DFT results

Q: What does GGA-PBEsol give for Ni₂Al₅ [C2/m, monoclinic]?
A: The average volume per atom is 13.8 Å^3/atom.

Task: estimate the PET-OMAD-S (machine-learned potential) result for ordered In₀.₅Al₀.₅As₀.₅P₀.₂₅Sb₀.₂₅ [Amm2, orthorhombic].
Answer: average volume per atom 26.2 Å^3/atom

Task: estimate the r2SCAN+rVV10 result for GeBi2Te4 [R3m].
Answer: average volume per atom 32.6 Å^3/atom
Experimentally, GeBi2Te4 (R-3m) has a volume of 29.61 Å³/atom (diffraction).

Task: estimate the MACE-MPA-0 (machine-learned potential) result for Ba₂SrTi₃O₉ [Cmmm, orthorhombic].
Answer: average volume per atom 12.8 Å^3/atom

Q: What does GGA-PBE give for ordered GaP₀.₈As₀.₂ [Imm2, orthorhombic]?
A: The average volume per atom is 21.4 Å^3/atom.

Q: What does GGA-PBE give for ordered Ga₀.₂₅Al₀.₇₅ [C2/m, monoclinic]?
A: The average volume per atom is 17.0 Å^3/atom.

Task: estimate the GGA-PBE result for rock-salt TaC [Fm-3m].
Answer: average volume per atom 11.2 Å^3/atom
Experimentally, TaC (Fm-3m) has a volume of 11.04 Å³/atom (diffraction).

Q: What does r2SCAN+D4 give for rutile MgF2 [P42/mnm]?
A: The average volume per atom is 10.8 Å^3/atom.
Measurements on it find a volume of 10.88 Å³/atom (diffraction).

Q: What does r²SCAN give for cobalt aluminide [R-3m, rhombohedral]?
A: The average volume per atom is 11.2 Å^3/atom.

Q: What does GGA-PBE give for GeSi3 [R-3]?
A: The average volume per atom is 19.0 Å^3/atom.

Task: estimate the GGA-PBEsol result for CdZnO2 [R-3m].
Answer: average volume per atom 11.3 Å^3/atom

Q: What does MACE-MPA-0 (machine-learned potential) give for ZrAlC₂ [P4/mmm, tetragonal]?
A: The average volume per atom is 11.9 Å^3/atom.

Task: estimate the PET-MAD-S 1.6+D3(BJ) (machine-learned potential) result for wurtzite cadmium telluride.
Answer: average volume per atom 34.6 Å^3/atom
In the lab, CdTe (F-43m) shows a volume of 34.01 Å³/atom (diffraction).

Q: What does GGA-PBE give for Cs3KAg2Bi2 [Pm]?
A: The average volume per atom is 44.0 Å^3/atom.

Q: What does GGA-PBEsol give for ordered Si₀.₅Ge₀.₅ [Cm, monoclinic]?
A: The average volume per atom is 21.4 Å^3/atom.

Task: estimate the GGA-PBEsol result for LuThAl₆ [P-6m2, hexagonal].
Answer: average volume per atom 19.7 Å^3/atom